DFT results

Q: What does DFT-LDA give for Ag2HfCl6 (R-3)?
A: The calculated smallest direct gap is 3.001 eV.

Task: estimate the DD-RSH-CAM result for C<sub>14</sub>H<sub>12</sub>N<sub>2</sub>O<sub>4</sub> (P-1) ((001) in-plane biaxial strain of -0.8%).
Answer: calculated smallest direct gap 5.829 eV

Task: estimate the HSE06 hybrid DFT result for Au2AlBSe4 (I-4) (on the lattice of Ag2AlBSe4).
Answer: calculated smallest direct gap 1.244 eV and hole mass (harmonic mean over directions) 0.656 m_e

Q: What does HSE06 hybrid DFT give for Br1 I1 Sn1 (Pnma) (same cell size and shape as SnClI)?
A: The calculated smallest direct gap is 2.949 eV and the hole mass (harmonic mean over directions) is 0.453 m_e.

Task: estimate the GW (G0W0 from PBE) result for Ba3 Bi4 Sc2 (C2/m) ((100) in-plane biaxial strain of -0.75%).
Answer: calculated smallest direct gap 1.142 eV

Task: estimate the HSE06 hybrid DFT result for ordered Cd<sub>0.5</sub>Hg<sub>0.5</sub>Se<sub>0.25</sub>Te<sub>0.75</sub> (Amm2).
Answer: calculated smallest direct gap 0.434 eV

Q: What does GW (G0W0 from r2SCAN) give for ordered GaTa<sub>0.25</sub>Nb<sub>0.75</sub>O<sub>4</sub> (C2) (uniaxial strain ∥ [001]: -1.2%)?
A: The calculated smallest direct gap is 5.036 eV.

Q: What does evGW@r2SCAN give for ordered Cd<sub>0.4</sub>Hg<sub>0.6</sub>S<sub>0.6</sub>Se<sub>0.4</sub> (Imm2)?
A: The calculated smallest direct gap is 0.465 eV.

Q: What does evGW0@PBEsol give for Al1 Cl7 Se1 (P1)?
A: The calculated smallest direct gap is 5.803 eV.

Q: What does DD-r2SCANH give for orthorhombic CsPbBr<sub>3</sub> (uniaxial strain ∥ [001]: +1%)?
A: The calculated smallest direct gap is 4.807 eV.

Task: estimate the rVV10 result for C<sub>3</sub>H<sub>7</sub>NO<sub>2</sub> (P-1).
Answer: calculated smallest direct gap 5.553 eV

Task: estimate the HSE06 hybrid DFT result for Ca3WO6 (P21/c).
Answer: calculated smallest direct gap 4.949 eV

Q: What does mBEEF give for C16H6Cl2N4 (P21/c) (at 2 GPa)?
A: The calculated smallest direct gap is 1.704 eV.

Task: estimate the HISS result for C1 O2 (Pbcn).
Answer: calculated smallest direct gap 9.335 eV

Task: estimate the GGA-PBEsol result for Na2AlBO4 (I-4).
Answer: calculated smallest direct gap 4.750 eV

Q: What does HSE06 hybrid DFT give for Hg1 Mg2 S2 Te1 (P3m1) (uniaxial strain ∥ [0001]: +0.5%)?
A: The calculated smallest direct gap is 0.375 eV, the energy relative to the unstrained cell is 0.130 meV/atom and the uniaxial stress, positive in tension is 0.327 GPa.

Q: What does DSH give for B2 S4 Sr1 (R-3) ((0001) in-plane biaxial strain of +3%)?
A: The calculated smallest direct gap is 4.891 eV.

Q: What does r2SCAN+D3(BJ) give for Ga2IBr (C2/m) (-1.6% biaxial strain in the (001) plane)?
A: The calculated smallest direct gap is 0.951 eV.

Q: What does HSE06 hybrid DFT give for Cs3 F6 Sc1 (Fm-3m)?
A: The calculated smallest direct gap is 8.348 eV.

Task: estimate the HSE06+D3(BJ) result for HfTiSSe3 (Pm).
Answer: calculated smallest direct gap 0.745 eV

Q: What does BEEF-vdW give for C<sub>50</sub>H<sub>60</sub>N<sub>4</sub>S<sub>2</sub> (P-1) (P = 4 GPa)?
A: The calculated smallest direct gap is 0.694 eV.

Q: What does GGA-PBEsol give for Ca4 O5 Zn1 (I4) ((001) biaxial strain, ε<sub>∥</sub> = +1.5%, ε<sub>⊥</sub> = 0)?
A: The calculated smallest direct gap is 3.049 eV.

Task: estimate the GW (G0W0 from PBEsol) result for anatase-type ZrO<sub>2</sub>.
Answer: calculated smallest direct gap 5.980 eV
As measured, ZrO2 (monoclinic, P21/c) has a smallest direct gap of 5.3 eV (electron energy loss spectroscopy).

Q: What does HSE06 hybrid DFT give for cubic CaTiO<sub>3</sub> (Pm-3m)?
A: The calculated smallest direct gap is 3.905 eV and the median energy of the optical transitions is 7.851 eV.
Measurements on CaTiO3 (orthorhombic perovskite, Pnma) find a smallest direct gap of 3.5 eV (Gamma-Gamma, approximate).